When InZr2N2 (space group I4/mmm) (at p = 2 GPa) is calculated with PET-OMat-S (machine-learned potential), the volume is 16.6 Å³/atom. We ran MACE-MPA-0 (machine-learned potential) on MnCr3As4 (space group P2/m) and found that its volume is 16.5 Å³/atom. When Al2Mn3Ta3 (space group R3m) is calculated with PET-OMat-S (machine-learned potential), the volume is 14.6 Å³/atom. When mercury sulfide (space group P6_3mc) is calculated with DFT-LDA, the volume is 25.1 Å³/atom. Measurements on HgS (F-43m) find a volume of 25.05 Å³/atom (diffraction). We ran SCC-DFTB (tight binding) on 4H-silver (space group P6_3/mmc) (uniaxial strain ∥ [1-100]: +1.5%) and found that its volume is 19.3 Å³/atom. In the lab, unstrained Ag (P63/mmc) shows a volume of 18.04 Å³/atom (diffraction). We ran rev-vdW-DF2 on Sn4Si4C5Ge3 (space group P3m1) and found that its volume is 17.4 Å³/atom. When Ta5Zr2HfSi4 (space group Cmm2) is calculated with r2SCAN meta-GGA, the volume is 17.0 Å³/atom. We ran PET-OMAD-S (machine-learned potential) on CuAg (space group P4/mmm) (uniaxial strain ∥ [001]: -3%) and found that its volume is 14.0 Å³/atom.